When a sheet of delta-GaSe (3 layers) is calculated with PET-OMAD-S+D3(BJ) (machine-learned potential), the cleavage energy Ecl is 0.47 J m-2.
We ran GGA-PBE on CaHfO6RuSr (I-4) (remark: doubtful: it includes the strain energy of another functional's geometry) and found that its energy relative to the composition-weighted average of Sr2HfRuO6 and Ca2HfRuO6 in their I4/m forms is 4.285 meV per atom.
We ran r²SCAN on HfN6Ti4V (P3m1) and found that its unit cell dimension a is 3.025 angstrom and its c lattice constant is 14.73 angstrom.
When a Bi atom occupying a Zr lattice site in a sheet of Se2Zr (1 in 12) is calculated with PBE+rVV10L (remark: doubtful: it includes the strain energy of another functional's geometry), the ΔE_sub is 3.74 eV.
We ran AM05 on Mg4Ni3 (C2/m) and found that its density of states within about 0.2 eV of the Fermi energy is 0.635 states/eV per atom.
We ran PET-MAD-S 1.6+D3(BJ) (machine-learned potential) on β-Ge3N4 (P63/m) and found that its volume is 12.2 Å³ per atom.
We ran MACE-MPA-0+D3(BJ) (machine-learned potential) on Bi4TeS3Se2 (P2/m) and found that its volume is 28.0 Å³ per atom.
We ran HSE06@PBE on a sheet of HgPbTe2 (R3m) (2 layers) (remark: doubtful) and found that its E_vac − E_CBM is 4.55 eV.
When a Sc atom occupying a Ti lattice site in B2MgO6Ti (R-3) (1 in 4) is calculated with MACE-MPA-0 (machine-learned potential), the ΔE_sub is -0.10 eV.
We ran r²SCAN on the (110) facet of N3Ti2V (I4/mmm) (8.3 Å film) and found that its theoretical E_gap is 0.00 eV.
We ran WC on a neutral As vacancy in AsGa2Sb (P3m1) (36-atom cell, from the pure elements) (remark: doubtful: it includes the strain energy of another functional's geometry) and found that its defect formation enthalpy ΔHf is 2.41 eV.
When a sheet of HfS4Zr (C2/m) (1 layer) is calculated with PBE+D3(BJ), the ionization energy is 6.36 eV.
When a Zr atom occupying an In lattice site in wurtzite InN (1 in 18) is calculated with GGA-PBE (remark: doubtful: it includes the strain energy of another functional's geometry), the ΔE_sub is -3.52 eV.
When the (110) facet of Ag2CdLi (Fm-3m) (11.7 Å film) is calculated with PET-MAD-S 1.6 (machine-learned potential), the surface energy γ is 0.74 J m-2.
When the (11-20) facet of BiSb (R3m) (4.5 Å film) is calculated with GGA-PBE, the E_vac − E_CBM is 4.31 eV.
When a neutral Se-on-Sb antisite defect in a sheet of SbScSeTe2 (35-atom cell) is calculated with r²SCAN, the thickness t measured between outermost atomic centres is 7.148 angstrom, the average outward displacement of the defect's nearest neighbors is 0.264 angstrom and the maximum host-atom displacement is 0.265 angstrom.
We ran PBE+D3(BJ) on a Mo atom occupying a Nb lattice site in NbS4Sb (P-6m2) (1 in 4) and found that its ΔE_sub is 0.83 eV.
When a (001) film of WGeSi (about 12 Å thick ({101} on the underlying tetragonal axes), with Ti for the outermost Ge) is calculated with DFT-LDA, the work function Φ is 3.57 eV.
We ran GGA-PBE on a sheet of WMoS3Se (remark: doubtful) and found that its E_vac − E_CBM is 4.21 eV.
We ran revPBE+D3(BJ) on the (110) facet of antifluorite Na2Te (12.9 Å film) and found that its theoretical E_gap is 2.08 eV.
We ran DFT-LDA on a (101) film of H2Ti (about 8 Å thick) and found that its work function Φ is 4.44 eV.
We ran r²SCAN on Al3GaIn2N6 (P31m) and found that its bulk modulus B0 is 181 GPa.
When KS2Y (R-3m) is calculated with r²SCAN, the theoretical E_gap is 2.74 eV. When KS2Y (R-3m) is measured, the optical gap is 4.01 eV (at room temperature, from photoluminescence excitation spectra, on an Eu-doped single crystal).
When the (110) surface of zinc-blende AlAs (F-43m) (10.1 Å film) is calculated with PBEsol+D3(BJ)-ATM, the E_vac − E_CBM is 4.70 eV. In the lab, AlAs (zincblende, F-43m) shows an electron affinity of 3.5 eV (298 K).
When a neutral Ge vacancy (next to 3 Si and 1 Sn) in Ge3Si5Sn4 (Cm) (36-atom cell) is calculated with GGA-PBEsol (remark: doubtful), the total spin magnetic moment of the cell is 0.180 μ_B and the highest spin magnetic moment among all atomic sites is 0.014 μ_B.
When Hf3La4O14Ti (R-3m) is calculated with HSEsol (remark: doubtful: it includes the strain energy of another functional's geometry), the energy relative to the composition-weighted average of La2Ti2O7 and La2Hf2O7 in their Fd-3m forms is 2.071 meV per atom.
We ran GGA-PBE on InN2Sc (Pmmn) and found that its average high-frequency dielectric constant is 8.906.
We ran r²SCAN on the (100) facet of CdTe2Zn (Pmn2_1) (4.5 Å film) and found that its ionization energy is 5.83 eV.
When the (100) surface of NiAg2Cu3 (C2/m) (15.9 Å film) is calculated with GGA-PBEsol, the density of states within about 0.2 eV of the Fermi energy is 0.477 states/eV per atom.
When the (010) facet of Ge2N2O (Cmc2_1) (8.8 Å film) is calculated with GGA-PBE, the E_vac − E_CBM is 4.93 eV.
When the (10-10) facet of BCNb2Ta2 (P-3m1) (10.8 Å film) is calculated with DFT-LDA, the work function Φ is 3.68 eV.
We ran GGA-PBE on the (110) facet of AlNiRuTi (P4mm) (8.6 Å film) and found that its work function Φ is 4.62 eV.